First-principles data

| Formula | Symmetry | Case | Theory | Result | lab value |
|---|---|---|---|---|---|
| InGa₂NAs₂ | Imm2 | strained +2.25% in shear between [100] and [001] | r2SCAN | average DOS within approximately ±0.2 eV of the Fermi level 0.044 states/eV per atom; strain-induced change in total energy 1.783 meV/atom; shear stress σs 1.270 GPa | - |
| SiSn | Cm | at 6 GPa | PBEsol | average DOS within approximately ±0.2 eV of the Fermi level 0.087 states/eV per atom | - |
| rock-salt ZrN | Fm3̄m | (111) biaxial strain, ε = +3% | r2SCAN | average DOS within approximately ±0.2 eV of the Fermi level 0.323 states/eV per atom; mean carrier speed at the Fermi energy 10.13 10⁵ m/s; intraband plasma frequency ωp (isotropic average) 8.513 eV; ħω_p,ab 8.458 eV; ħω_p,c 8.622 eV; bulk resistivity × MFP, directional mean 7.108 10⁻¹⁶ Ω m² | ZrN (Fm-3m): plasma energy 7.66 eV (film, 295 K, Drude-Lorentz fit to published optical spectra), plasma energy 8.07 eV (film, 295 K, Drude-Lorentz fit to published optical spectra), plasma energy 8.07 eV (at room temperature, by spectroscopic ellipsometry, on an epitaxial film) |
| TaAgNiCu intermetallic | I4̄m2 | lattice parameters set to TaRhNiCu values | r2SCAN-L | average DOS within approximately ±0.2 eV of the Fermi level 0.837 states/eV per atom; mean carrier speed at the Fermi energy 2.152 10⁵ m/s; spin polarisation in the vicinity of the Fermi level -8.65 %; max. atomic spin moment ms 0.150 Bohr magnetons | - |
| Co3Ni | Pm-3m | at 4.5 GPa | HSE06 | average DOS within approximately ±0.2 eV of the Fermi level 0.405 states/eV per atom; spin polarisation in the vicinity of the Fermi level -37.94 %; max. atomic spin moment ms 2.059 Bohr magnetons | - |
| 3R-TaSe₂ | R3m | under an applied pressure of 2 GPa | HSE06+D3(BJ) | average DOS within approximately ±0.2 eV of the Fermi level 0.597 states/eV per atom; mean carrier speed at the Fermi energy 3.678 10⁵ m/s | - |
| MoNbS₂Se₂ | P6̄m2 | lattice parameters set to MoVS₂Se₂ values | rVV10+SOC | average DOS within approximately ±0.2 eV of the Fermi level 0.573 states/eV per atom | - |
| Zr₇In intermetallic | Fm3̄m | - | LDA | average DOS within approximately ±0.2 eV of the Fermi level 1.412 states/eV per atom | - |
| Ni₂In intermetallic | Fd3̄m | lattice parameters set to Cu₂In values | PBEsol | average DOS within approximately ±0.2 eV of the Fermi level 1.439 states/eV per atom; max. atomic spin moment ms 0.000 Bohr magnetons | - |
| ordered Ta₀.₂₅Nb₀.₇₅As₀.₂₅Sb₀.₇₅ | Pmm2 | - | LAK | average DOS within approximately ±0.2 eV of the Fermi level 0.223 states/eV per atom | - |
| lanthanum zinc silicide (LaZnSi) | Pmmm | - | PBEsol | average DOS within approximately ±0.2 eV of the Fermi level 0.600 states/eV per atom; VRH shear modulus G 59.27 GPa; Hill Young's modulus EH 143.3 GPa; intraband plasma frequency ωp (isotropic average) 3.091 eV; bulk resistivity × MFP, directional mean 19.71 10⁻¹⁶ Ω m²; Voigt-Reuss-Hill Poisson ratio ν_VRH 0.209 | - |
| Ti4TaW3Al2 | P4mm | - | AM05 | average DOS within approximately ±0.2 eV of the Fermi level 0.765 states/eV per atom | - |